Computed values

Crystal & Symmetry & System & Theory & Result & experimental value \\
\hline
monoclinic Cs2Te5 & C2/m & - & r²SCAN+rVV10 & calculated E_g 0.7 eV & - \\
rhombohedral LiAlC & R-3m & - & DFT-r2SCAN & formation energy per atom -0.2 eV per atom & - \\
monoclinic Pb3(AsO4)2 & P2_1/c & - & DFT-HSE06 & calculated E_g 4.7 eV & - \\
monoclinic Rb4Cd5O7 & C2/c & - & DFT-HSE06 & calculated E_g 2.0 eV & - \\
hexagonal CaBeGe & P-6m2 & - & r²SCAN+rVV10 & formation energy per atom -0.5 eV per atom & - \\
HgPSe2S & P-1 & - & rev-vdW-DF2 & formation energy per atom -0.1 eV per atom & - \\
YbMg(CO3)2 & R-3 & compare: mixture & LDA against the same mixture & E(compound) − E(competing-phase mixture) in DFT-LDA -17 meV atom⁻¹ & - \\
KBr3 & Pnnm & - & r²SCAN+rVV10 & ρ_calc 3.46 g/cc; energy relative to competing phases 15 meV atom⁻¹; cohesive energy per atom 2.36 eV per atom & - \\
monoclinic LiBiTe2 & Cm & - & r²SCAN+D4 & calculated E_g 0.7 eV & - \\
titanite-type CaGe2O5 & C2/c & - & r²SCAN+rVV10 & volume per atom 11 A^3/atom & CaGe2O5 (P1): volume 11.28 Å³/atom (diffraction) \\
KGaSe2 & I4/mcm & - & r²SCAN+rVV10 & volume per atom 26 A^3/atom & - \\
cubic Ag3VO4 & P-43n & - & DFT-r2SCAN & calculated E_g 1.1 eV & - \\